FeHfCl6 (P-31c): theory against experiment

Volume: calculated: HSE06+D3 24.54 Å³/atom; r2SCAN+U+rVV10 24.79 Å³/atom; r2SCAN+rVV10 24.37 Å³/atom | measured: 25.10 Å³/atom (diffraction)